compound  space group  theory  remark  highest zone-center phonon frequency [cm⁻¹]  experimental value
ZnTiMoO₆  R3  hybrid DFT (HSE06)  without LO-TO splitting  887  -
AuBSe2  Pna21  hybrid DFT (HSE06)  without LO-TO splitting  621  -
NaThAgAs₂  P-3m1  HSEsol  without LO-TO splitting  206  -
Ca2ZrTiO6  P21/c  DFT (r2SCAN)  without LO-TO splitting  789  -
RbLiMg7Te6Se2  P3m1  HSEsol  without LO-TO splitting  366  -
Zn₁₀Si₉As₄P₁₂Te₄  I-4  r²SCANh  without LO-TO splitting  484  -
CaGa₂O₄  Pna2₁  r²SCANh  without LO-TO splitting  779  -
Ca3SnTe4  Pm-3m  r²SCAN+rVV10  without LO-TO splitting  174  -
Gd₂W₂MoO₁₂  P2₁2₁2₁  hybrid DFT (HSE06)  without LO-TO splitting  1028  -
Cr₂MoO₆  P4₂/mnm  r²SCAN+U  without LO-TO splitting  811  -
SiO₂  R32  DFT (r2SCAN)  without LO-TO splitting  1164  SiO2 (P42/mnm): highest zone-centre phonon 966.2 cm⁻¹ (Raman)
MgTiV₂O₈  P-1  r²SCAN+U  without LO-TO splitting  1002  -
SnBrF  P2₁/c  DFT (r2SCAN)  without LO-TO splitting  360  -
Ga₅Al₅Sb₈As₂  P2  r²SCANh  without LO-TO splitting  342  -
SrTa₂N₄  P2₁  hybrid DFT (HSE06)  without LO-TO splitting  1012  -
FeVO₄  P-1  r²SCAN+U  without LO-TO splitting  824  -
Sr2Nb2O7  Ima2  DFT (r2SCAN)  without LO-TO splitting  867  Sr2Nb2O7 (Cmc21): highest zone-centre phonon 864.9 cm⁻¹ (300 K, Raman scattering)
Na₃SrFe₂(PO₄)₃  C2/c  r²SCAN+U  without LO-TO splitting  1141  -
chalcopyrite LiInTe₂  -  r²SCAN+rVV10  without LO-TO splitting  332  -
Rb2PtF6  P-3m1  r²SCAN0  without LO-TO splitting  623  -
La₄Sc₃AlO₁₂  P2₁/c  DFT (r2SCAN)  without LO-TO splitting  713  -
Na₆Cu₃ZrTi₂O₁₂  C2/m  DFT (r2SCAN)  without LO-TO splitting  651  -